First-principles data

| Compound | Symmetry | Case | experimental value | Functional | Remark | Result |
|---|---|---|---|---|---|---|
| Sc2HfAu2 | P-3m1 | - | - | PET-MAD-S 1.6 (machine-learned potential) | - | lowest ω_opt(Γ) (< 0 if imaginary) 69.07 cm-1 |
| CaInZn₂ | P4/mmm | on the lattice of CaAu2In | - | vdW-DF-cx | - | lowest ω_opt(Γ) (< 0 if imaginary) 58.66 cm-1 |
| NaSTl | P3m1 | - | - | DFT-HSE06 | - | lowest ω_opt(Γ) (< 0 if imaginary) 94.90 cm-1 |
| CaPtPb2O6 | Cmmm | at 7.5 GPa | - | optB88-vdW | - | lowest ω_opt(Γ) (< 0 if imaginary) 65.75 cm-1 |
| Ag₃F₇Ti | R3m | +2% uniaxial strain along [11-20], other dimensions held | - | DFT-r2SCAN | - | lowest ω_opt(Γ) (< 0 if imaginary) 60.59 cm-1; mean electronic dielectric constant ε_∞ 3.398; long-wavelength index of refraction (isotropic average) 1.843 |
| luzonite-type As₄Ga₃In | - | - | - | SG4 | - | lowest ω_opt(Γ) (< 0 if imaginary) 53.15 cm-1 |
| HfMgPtZn | F4̄3m | - | - | optPBE-vdW | - | lowest ω_opt(Γ) (< 0 if imaginary) 92.95 cm-1 |
| Cd₅HgSTe₅ | P3m1 | - | - | DFT-PBEsol | - | lowest ω_opt(Γ) (< 0 if imaginary) 16.88 cm-1 |
| TaRhAgCu | F-43m | - | - | HISS | - | lowest ω_opt(Γ) (< 0 if imaginary) 122.7 cm-1 |
| MgSe₂Ti₃Zr₃ | P6̄2m | - | - | SevenNet-0 (machine-learned potential) | - | lowest ω_opt(Γ) (< 0 if imaginary) 86.86 cm-1 |
| Cu₂GaNi₂Zr | Imm2 | +1% biaxial strain in the (001) plane | - | DFT-PBEsol | - | lowest ω_opt(Γ) (< 0 if imaginary) 66.40 cm-1 |
| Cs₂S₃TeY₂ | P3m1 | -4.5% biaxial strain in the (0001) plane, other dimensions held | - | DFT-r2SCAN | - | lowest ω_opt(Γ) (< 0 if imaginary) 43.90 cm-1; mean electronic dielectric constant ε_∞ 5.539; long-wavelength index of refraction (isotropic average) 2.353 |
| LiNa₂S₄Ta | P4̄2m | +2% uniaxial strain along [100] | - | DFT-HSE06 | - | lowest ω_opt(Γ) (< 0 if imaginary) 50.33 cm-1 |
| CuLaO₃ | R3̄c | - | - | DFT-PBEsol | - | lowest ω_opt(Γ) (< 0 if imaginary) 52.06 cm-1 |
| Ag₂GeLaSi | I4mm | +2.4% biaxial strain in the (001) plane, other dimensions held | - | DFT-HSE06 | - | lowest ω_opt(Γ) (< 0 if imaginary) 74.48 cm-1 |
| δ-GaSe | P63mc | +2% uniaxial strain along [1-100] | - | PET-OMat-S+D3(BJ) (machine-learned potential) | - | lowest ω_opt(Γ) (< 0 if imaginary) 12.20 cm-1 |
| HfK₂MgTe₄ | I4̄2m | - | - | DFT-PBEsol | - | lowest ω_opt(Γ) (< 0 if imaginary) 53.10 cm-1; mean electronic dielectric constant ε_∞ 6.508; long-wavelength index of refraction (isotropic average) 2.551 |
| Au₃Se₄V | P4̄3m | +0.75% biaxial strain in the (110) plane | - | DFT-PBEsol | - | lowest ω_opt(Γ) (< 0 if imaginary) 32.21 cm-1 |
| K₂Rb₂SSe | Pmn2₁ | -0.5% biaxial strain in the (010) plane | - | DFT-PBEsol | - | lowest ω_opt(Γ) (< 0 if imaginary) 46.77 cm-1; mean electronic dielectric constant ε_∞ 3.705; long-wavelength index of refraction (isotropic average) 1.925 |
| BiInO₄ | Cmmm | +1.5% biaxial strain in the (001) plane, other dimensions held | - | DFT-PBEsol | - | lowest ω_opt(Γ) (< 0 if imaginary) 80.23 cm-1 |
| tetragonal AGS | - | +0.75% uniaxial strain along [001] | - | WC | - | lowest ω_opt(Γ) (< 0 if imaginary) 31.83 cm-1 |
| CdMg₂O₄Zn | R3m | - | - | DFT-PBEsol | - | lowest ω_opt(Γ) (< 0 if imaginary) 95.78 cm-1; average lattice thermal conductivity at 300 K 5.303 W/mK; lattice thermal conductivity perpendicular to the c axis at 300 K 6.369 W/mK; Tr(κ_L)/3 at 300 K with zero isotopic mass variance 5.386 W/mK |
| IrKO₂ | P6₃/mmc | - | - | DFT-PBEsol | - | lowest ω_opt(Γ) (< 0 if imaginary) 51.03 cm-1; average lattice thermal conductivity at 300 K 46.29 W/mK; lattice thermal conductivity perpendicular to the c axis at 300 K 66.96 W/mK; lattice contribution to the c-axis thermal conductivity at 300 K 4.939 W/mK; Tr(κ_L)/3 at 300 K with zero isotopic mass variance 49.28 W/mK; mean electronic dielectric constant ε_∞ 6.280 |
| Bi₄GeSnZn₂ | I4̄ | - | - | SevenNet-l3i5 (machine-learned potential) | - | lowest ω_opt(Γ) (< 0 if imaginary) 17.30 cm-1 |
| Pd₅Ru | P6̄2m | - | - | DFT-HSE06 | - | lowest ω_opt(Γ) (< 0 if imaginary) -287.7 cm-1 |
| beta-germanium(IV) nitride | P6₃/m | - | Ge3N4 (Fd-3m): refractive index 2.4 (Brillouin scattering combined with laser ultrasonics) | DFT-r2SCAN | - | lowest ω_opt(Γ) (< 0 if imaginary) 112.7 cm-1; mean electronic dielectric constant ε_∞ 4.773; long-wavelength index of refraction (isotropic average) 2.185; optical anisotropy Δn (n_e − n_o) 0.032 |
| Au₂GeMgSr | Imm2 | - | - | DFT-PBEsol | - | lowest ω_opt(Γ) (< 0 if imaginary) 53.28 cm-1; λ_ep 0.481; mean free path of electrons at 300 K 6.495 nm |
| Tl3H2F | Immm | at 1.5 GPa | - | DFT-PBEsol | - | lowest ω_opt(Γ) (< 0 if imaginary) -506.4 cm-1 |
| Ba3SiS4O | R3m | - | - | DFT-HSE06 | - | lowest ω_opt(Γ) (< 0 if imaginary) 35.92 cm-1 |
| Be₂SSe | I4̄2d | at 10 GPa | - | DFT-r2SCAN | - | lowest ω_opt(Γ) (< 0 if imaginary) 165.8 cm-1; average lattice thermal conductivity at 300 K 80.78 W/mK; lattice thermal conductivity perpendicular to the c axis at 300 K 80.47 W/mK; lattice contribution to the c-axis thermal conductivity at 300 K 81.38 W/mK; Tr(κ_L)/3 at 300 K with zero isotopic mass variance 108.8 W/mK |
| H₃IO | R3m | on the lattice of H3OBr | - | rVV10 | doubtful: it relaxed to a cell whose proportions differ from the given one's by over 8% | lowest ω_opt(Γ) (< 0 if imaginary) 194.4 cm-1 |
| BrCsF₂ | R3̄m | -1.5% biaxial strain in the (0001) plane | - | DFT-r2SCAN | - | lowest ω_opt(Γ) (< 0 if imaginary) 74.66 cm-1; mean electronic dielectric constant ε_∞ 2.624; long-wavelength index of refraction (isotropic average) 1.620; optical anisotropy Δn (n_e − n_o) 0.223 |